With HSE06, we obtain for iridium monosilicide (001) (P2₁3, No. 198) (thickness t = 7.1 Å) (remark: doubtful: the step to a band edge, which was taken from another method's bands, may not hold here) a calculated band gap of 0.00 eV.
Calculations on cuprous chromite (C2/m, No. 12) with HSE06 yield a calculated widest gap near the Fermi level of 3.191 eV, a calculated gap between filled and empty levels of 3.191 eV and a largest spin moment on one atom of 2.873 μB. In the lab, CuCrO2 (R-3m) shows an ordered moment of 2.8 μB (single crystal, for Cr, 5 K, neutron diffraction). In the lab, CuCrO2 (R-3m) shows a band gap of 3.2 eV.
Calculations on Pd4 Se1 (P4̄2₁c, No. 114) with PBE yield a density of states within about 0.2 eV of the Fermi level of 0.465 states/eV per atom.
Calculations on the (10-10) surface of Na2AgSn (P63/mmc) (8.4 Å film) with PBE yield a work function of 3.19 eV.
Calculations on WN (P63/mmc) with PBE yield a density of states within about 0.4 eV of the Fermi level of 0.342 states/eV per atom.
Calculations on the point defect V_{Fe}[0] in CsCl-type FeTi (32-atom simulation cell) with PBEsol yield a density of states within about 0.4 eV of the Fermi level of 0.433 states/eV per atom.
Calculations on the point defect V_{Hg}[0] in Hg2 La1 (P6/mmm, No. 191) (36-atom simulation cell) with PBEsol yield a density of states within about 0.4 eV of the Fermi level of 0.730 states/eV per atom.
With r2SCAN, we obtain for palladium silicide (101̄0) (P6̄2m, No. 189) (thickness t = 22.4 Å) a density of states within about 0.2 eV of the Fermi level of 0.202 states/eV per atom.
With PBE, we obtain for Zn substituting for Si (site 2 of 4) in TiPt3Si4 (Pm) (1 in 16) a substitution energy of 0.40 eV.
Calculations on Se1 Te1 Zn2 (112̄0) (R3m, No. 160) (thickness t = 4.2 Å) with LDA yield an electron affinity of 3.09 eV.
With PBEsol, we obtain for an ultrathin sheet of arsenic selenide (remark: doubtful: it includes the strain energy of another functional's geometry) a formation energy of -0.03 eV/atom.
With revPBE, we obtain for Ge1 Ru1 Ti1 (P4/nmm, No. 129) a formation energy of -0.49 eV/atom.